- InAgLi2 [F-43m]: r2SCAN lattice constant a 6.544 Å, density 5.607 g/cm³, mean distance to the nearest neighbour 2.834 Å [expt.: a = 6.572 Å (diffraction)]
- Sr2SBr2 [C2/m]: HSE06+D3 lattice constant a 4.392 Å, lattice constant c 29.77 Å, density 3.678 g/cm³, mean distance to the nearest neighbour 3.025 Å, mean distance from S to its 6 nearest neighbours 3.054 Å
- Zr2PdCu3In2 [P-4m2]: r2SCAN lattice constant a 4.555 Å, lattice constant c 6.439 Å, density 8.813 g/cm³, mean distance to the nearest neighbour 2.781 Å
- SnGe2Si5 [P-42m], +1% uniaxial strain along [001]: r2SCAN lattice constant a 5.622 Å, lattice constant c 5.687 Å, density 3.736 g/cm³, mean distance to the nearest neighbour 2.418 Å, shortest distance from Sn to its first shell of neighbours 2.539 Å, longest distance from Sn to its first shell of neighbours 2.539 Å